DFT results

| Compound | Symmetry | Case | experiment | Functional | Remark | Top optical phonon [cm-1] |
|---|---|---|---|---|---|---|
| CoPdNi4 | P3m1 | -1.2% uniaxial strain along [11-20] | - | EAM (force field) | without LO-TO splitting | 306 |
| SnAg2Au | P3m1, #156 | - | - | r²SCAN | without LO-TO splitting | 153 |
| ZnPbF6 | R-3 | - | - | PBE0+SOC | without LO-TO splitting | 585 |
| Sr5MgS6 | C2/m | -1.2% uniaxial strain along [010] | - | HSE06 | without LO-TO splitting | 267 |
| NiPtCo2 | I4/mmm, #139 | biaxially strained by -2% in the (100) plane | - | EAM (force field) | without LO-TO splitting | 290 |
| Ga2CuAuSe4 | I-4, #82 | - | - | PBEsol | without LO-TO splitting | 246 |
| Ca4N2ClI | R-3m, #166 | biaxially strained by -1.2% in the (11-20) plane | - | r²SCAN | without LO-TO splitting | 499 |
| Ca2AgAu | Fm-3m | - | - | r²SCAN | without LO-TO splitting | 204 |
| SnCdLi2Se2Te2 | C2, #5 | lattice fixed to that of Li2CdGeSe2Te2 | - | PBEsol | without LO-TO splitting | 416 |
| AgPtCuAl | Pmmm | - | - | SevenNet-l3i5 (machine-learned potential) | without LO-TO splitting | 235 |
| Rb2SeCl4IBr | I4mm, #107 | [100]–[001] shear strain: +2.25% | - | r²SCAN | without LO-TO splitting | 265 |
| SiC | C2/m, #12 | -3.6% strain along [100], no Poisson relaxation | unstrained SiC (3C (zinc blende), F-43m): highest zone-centre phonon = 797.5 cm⁻¹ (292 K, FTIR reflectance) | PBEsol | without LO-TO splitting | 1047 |